ZrS2 (space group Pca21), +0.75% uniaxial strain along [100]; PBEsol (remark: doubtful); static k value: 25.7; vs observed: unstrained ZrS2 (P-3m1): static permittivity = 34.5 (in the basal plane, infrared reflectivity)
Pb7CaZr8O24 (space group Pm-3m); PBE; cell volume per atom: 14.6 Å³ per atom
LiBiCl₆ (space group R-3, #148), ε_[0001] = -1%, uniaxial; PET-OMat-S (machine-learned potential) (remark: without LO-TO splitting); highest optical phonon frequency at Γ: 257 cm^-1
HfSn (space group Pm-3m, #221); WC; cell volume per atom: 21.8 Å³ per atom; vs observed: HfSn (P213): volume = 21.88 Å³/atom (diffraction)
sodium metaantimonate (space group R3c, #161); MACE-MPA-0+D3(BJ) (machine-learned potential); ΔEf: -1.82 eV/atom
BaHoVO₄ (space group Aem2, #39); PBE+U; cell volume per atom: 14.2 Å³ per atom
Ba₂HfZrO₆ (space group P4/mmm, #123); LAK (remark: doubtful: it includes the strain energy of another functional's geometry); ΔEf: -3.71 eV/atom
BaSnO₂ (space group P4mm, #99), keeping the PbSnO₂ lattice; rev-vdW-DF2; average distance from each atom to its closest neighbor: 2.256 Å; ⟨d⟩ from the Ba site to its 4 NNs: 2.557 Å
SnSiO₄ (space group F-43m, #216); PBE; calculated minimum vertical band gap: 2.925 eV
Cu₂MgSi₂O₆ (space group R-3, #148); PBE+D4; calculated energy gap: 0.98 eV
WMo4 (space group I4/mmm); r²SCAN (remark: doubtful: it includes the strain energy of another functional's geometry); ΔEf: 0.37 eV/atom
IrMoO₅ (space group Pmma, #51), +2.4% shear deformation between [001] and [010]; r²SCAN; distance from O to its farthest first-shell neighbor: 2.337 Å
LaTiNO₂ (space group Pmma, #51); mBJ; mh* (harmonic average over directions): 0.641 m_e
SnReS₂Se₂ (space group P-6m2, #187); LDA; cell volume per atom: 20.4 Å³ per atom
GaBNSb (space group Pmm2, #25); rev-vdW-DF2; calculated energy gap: 0.00 eV
B₂PN, free-standing 2D crystal; WC; calculated minimum vertical band gap: 1.760 eV